DFT results

| formula | symmetry | case | expt. | method | remark | theoretical smallest valence-to-conduction band gap at the same k-point [eV] |
|---|---|---|---|---|---|---|
| Be3CdZn2Se6 | P3m1 | - | - | OFR2 | - | 1.545 |
| Na2Pb2S3 | C2/m | - | - | GW (G0W0 from r²SCAN) | - | 2.329 |
| Sr5MgS6 | C2/m | - | - | HSE06 | - | 4.032 |
| MgB2SiO6 | R-3 | - | - | vdW-DF-cx | - | 5.986 |
| α-TeO2 | P4_12_12 | biaxially strained by -3% in the (110) plane, cell otherwise fixed | unstrained TeO2 (alpha-TeO2 (paratellurite), P41212): smallest direct gap = 3.79 eV (powder, diffuse reflectance spectroscopy) | rMGGAC | - | 3.676 |
| Ca3Sc2O6 | I4/mmm | keeping the Ca3Al2O6 lattice | - | HSE06 | - | 4.580 |
| RbMgAgTe2 | I-4m2 | - | - | GW (G0W0 from HSE06) | - | 2.863 |
| K2CdSiTe4 | I-42m | +2.4% [110]/[001] shear strain | - | HSE06 | - | 1.875 |
| RbScS2 | P6_3/mmc | - | - | HSE06 | - | 3.737 |
| InAsO4 | Cmcm | - | - | r2SCAN | - | 2.518 |
| MgHg3Te4 | P-43m | - | - | M06-SX | - | 0.876 |
| GeSi3C4 | P-4m2 | +3% uniaxial deformation along [001], cell otherwise fixed | - | HSE06 | - | 2.454 |
| NaLiSrSiO4 | I-4 | -2% biaxial strain in the (001) plane | - | B1WC | - | 6.564 |
| AgZn3InSe5 | P1 | keeping the AgZn3InS5 lattice | - | r2SCAN | doubtful: a control may not isolate what it is meant to, or may not be quite as described | 1.592 |
| stannite-type Cu2ZnGeS4 | - | - | band gap = 2.25 eV (stannite, 300 K, direct) | r²SCAN+D3(BJ)-ATM | - | 0.818 |
| Cs2AuAs | Cmcm | -0.75% biaxial strain in the (001) plane | - | mBJ | - | 1.582 |